{"formula": "Mo3Zn2O8", "sg": "No. 186", "xc": "B3LYP", "average volume per atom [Å³/atom]": 11, "measured": "volume = 11.00 Å³/atom (18 K, diffraction)"}
{"formula": "B2 RuZr", "sg": "No. 221", "xc": "r2SCAN+rVV10", "magnetic moment per atom [Bohr magnetons per atom]": 0.0}
{"formula": "AsSeI", "sg": "P21/c", "xc": "AM05", "calculated band gap Eg [eV]": 1.3}
{"formula": "cubic boron monophosphide", "xc": "RPBE", "εs": 9, "measured": "static permittivity = 11 (zincblende, 300 K)"}
{"formula": "rutile magnesium difluoride", "sg": "No. 136", "xc": "revPBE", "remark": "of the electrons alone, at long wavelengths", "index of refraction (n)": 1.41, "linear birefringence": 0.0135, "measured": "refractive index = 1.39 (at 500 nm, wavelength approximate), size of the birefringence = 0.012 (single crystal, green light, optically positive)"}
{"formula": "Sn2Na3ClF6", "sg": "No. 167", "xc": "r2SCANh", "calculated smallest direct gap [eV]": 4.52}
{"formula": "indium monobromide", "sg": "No. 63", "xc": "PBE+D3", "calculated smallest direct gap [eV]": 1.16, "measured": "smallest direct gap = 2.33 eV (2 K, polarised reflection)"}
{"formula": "Ga3Sc5", "sg": "No. 193", "xc": "B3LYP", "E_form [eV/atom]": -0.6, "measured": "formation enthalpy = -475 kJ/mol (give or take 0.021, by high-temperature direct synthesis calorimetry)"}